At the DFT (r2SCAN) level, Na3Ag3As2 [R-3m] (under uniaxial strain of +3.6% in the [1-100] direction, other dimensions fixed) shows a strain energy per atom of 5.051 meV per atom and an axial stress under uniaxial loading (tensile positive) of 1.951 GPa.
At the DFT (r2SCAN) level, Ti4Si2CN [P-3m1] shows a ΔHf of -1.11 eV per atom.
According to evGW0@r²SCAN, Hf4ZrS10 [C2/m] (+1.5% shear strain between [010] and [001]) has a computed min. direct gap of 2.065 eV.
At the DFT (r2SCAN) level, Nb2Ru [I4/mcm] shows a volume of 17.2 Å³ per atom.
According to rSCAN, LaCuAl [P-6m2] (in the LaPdAl lattice) has a density of states within about 0.2 eV of the Fermi energy of 1.066 states/eV per atom and an average Fermi velocity of 3.095 10⁵ m/s.
In the lab, C2H5N3O3 (Cc) at ambient pressure shows a volume of 8.42 Å³/atom (77 K, diffraction). According to PET-OMAD-S+D3(BJ) (machine-learned potential), C2H5N3O3 [Cc] (under 1 GPa pressure) has a volume of 7.6 Å³ per atom.
At the PET-OMat-S (machine-learned potential) level, LaCa6 [R-3] (remark: without LO-TO splitting) shows a highest Γ-point phonon frequency of 143 cm^-1.
According to r²SCAN+rVV10, Pb4CdSe3Te2 [R-3m] has a ΔHf of -0.58 eV per atom.